Simulation summary

| Compound | Symmetry | System | experiment | Theory | Remark | Result |
|---|---|---|---|---|---|---|
| titanium platinum nickel silicide Ti₂PtNiSi₂ | R3m | - | - | r2SCAN | - | C33 316.2 GPa; C44 82.43 GPa; Poisson's ratio (Hill) 0.286; longitudinal wave speed c_L in a polycrystal 6.318 km s⁻¹; shear sound speed (polycrystalline) 3.461 km s⁻¹; elastic-constant Debye temperature T_D 460.1 K |
| Mg₂RbCsSbP | P-3m1 | - | - | HSE06 | - | calculated direct gap E_g,dir 1.155 eV |
| Bi2O2Se | I4/mmm | +0.75% shear strain between [001] and [100] | unstrained Bi2O2Se (I4/mmm): hole mass = 2.41 m_e (single crystal, longitudinal, ARPES) | PBEsol | doubtful | reciprocal of the direction-averaged inverse hole effective mass 0.466 m_0 |
| C₃₂H₃₄N₂O₂Te₂ | P-1 | - | - | MS0 | doubtful: it includes the strain energy of another functional's geometry | E_f -0.15 eV/atom |
| ScAl3N4 | R3m | - | - | r2SCAN | - | calculated E_g 3.48 eV |
| Mg2Ge3ZnS6 | P2/m | - | - | PET-OMAD-S (machine-learned potential) | - | cell volume per atom 18.0 Å³/atom |
| Al₂B₄As₃PSb₂ | Cm | -3% uniaxial deformation along [010] | - | PBEsol | - | E_strain 9.383 meV/atom; σ_uniaxial (tensile > 0) -5.760 GPa |
| tin lead oxide Sn₃Pb₅O₈ | I4mm | - | - | PBEsol | - | reflectance (589 nm) 28.15 %; n(589 nm) 3.248; extinction coefficient κ (λ = 589 nm) 0.188; n(193 nm) 1.751; extinction coefficient κ (λ = 193 nm) 1.474 |